Computed values

We ran PET-OMat-S (machine-learned potential) on Zr₃NbC₂N₂ (P6̄m2, No. 187) and found that its modulus of rigidity (Hill average) is 136.7 GPa, its E_VRH is 343.1 GPa, its elastic stiffness constant C11 is 431.2 GPa, its elastic stiffness constant C12 is 133.8 GPa, its elastic stiffness constant C13 is 125.1 GPa and its elastic stiffness constant C33 is 470.4 GPa.

When the (110) surface of MgTiIrAl (F4̄3m, No. 216) (17.5 Å thick layer) is calculated with GGA-PBEsol, the surface energy per unit area is 1.93 J m⁻².

When the (100) surface of Cs₂CuMnCl₆ (I4/mmm, No. 139) (7.2 Å thick layer) is calculated with HSE06 hybrid DFT, the E_vac − E_CBM is 5.61 eV.

When Pd substituting for Rh (next to 4 Mg, 6 Rh and 4 Ti) in MgTi2Rh3 (P4/mmm) (1 in 12) is calculated with OFR2, the electronic DOS in a window of about ±0.4 eV centered on the Fermi energy is 0.835 states/eV per atom.

When ZrCuAl (P6̄m2, No. 187) is calculated with DFT-LDA, the electronic DOS in a window of about ±0.4 eV centered on the Fermi energy is 0.612 states/eV per atom.

When tetragonal GeP is calculated with PET-MAD-S 1.6 (machine-learned potential), the cell volume per atom is 17.9 Å³/atom. Measurements on GeP (C2/m) find a volume of 20.75 Å³/atom (90 K, diffraction).

We ran rev-vdW-DF2 on a sheet of TiS2 (R3m) (2 layers) (remark: doubtful) and found that its E_vac − E_CBM is 6.22 eV.

We ran AM05 on a neutral gallium vacancy defect (Vac_{Ga}) (site 3 of 3) in HfFe₆Ga₆ (Immm, No. 71) (simulation box of 26 atoms) and found that its electronic DOS in a window of about ±0.4 eV centered on the Fermi energy is 0.681 states/eV per atom, its spin polarization ratio near the Fermi energy is -29.20 %, its total spin magnetic moment of the cell is 22.72 Bohr magnetons and its largest single-site spin moment (m_max) is 2.049 Bohr magnetons.

When a neutral beryllium vacancy defect (Vac_{Be}) (12-fold site) in Be₁₇Hf₂ (R3̄m, No. 166) (supercell size: 38 atoms, chemical potential limit: Be-rich) is calculated with HSE06 hybrid DFT (remark: doubtful: it includes the strain energy of another functional's geometry), the formation enthalpy is 2.11 eV.

When the (010) surface of MgPd₂ (Pnma, No. 62) (8.2 Å thick layer) is calculated with r2SCAN meta-GGA, the surface energy per unit area is 1.43 J m⁻².

When a (101) film of BaRu2As2 (about 8 Å thick (on the ordered crystal's own axes), with Bi for the outermost As) is calculated with r2SCAN meta-GGA, the work function φ is 4.18 eV.

When a neutral phosphorus vacancy defect (Vac_{P}) in BaMgPF (P4/nmm, No. 129) (simulation box of 64 atoms) is calculated with r2SCAN meta-GGA (remark: doubtful: the moment doesn't fit the electron count, so bands are partly filled on this k-mesh), the total spin magnetic moment of the cell is 0.750 Bohr magnetons and the largest single-site spin moment (m_max) is 0.025 Bohr magnetons.

We ran GGA-PBEsol on Fr₃FeF₆ (Fm3̄m, No. 225) and found that its net magnetic moment μ is 0.50 μB per atom.

When a neutral cadmium vacancy defect (Vac_{Cd}) in Ba₂CdBi₂ (Cmc2₁, No. 36) (simulation box of 30 atoms) is calculated with r2SCAN meta-GGA, the average nearest-neighbor outward relaxation at the defect site is 0.086 Å and the largest atomic shift in the host crystal is 0.344 Å.

When Li substituting for Fe in Fe (Fm-3m) (1 in 27) is calculated with PBEsol+DMFT, the largest screened d-shell local moment in the paramagnetic phase is 0.762 Bohr magnetons and the instantaneous d-shell moment (maximum over sites) is 1.963 Bohr magnetons.

When zinc substituting for silver (Zn_{Ag}) in Ru₆CoAg (P4/mmm, No. 123) (1 out of 4) is calculated with r2SCAN+SOC, the substitution energy is -1.38 eV.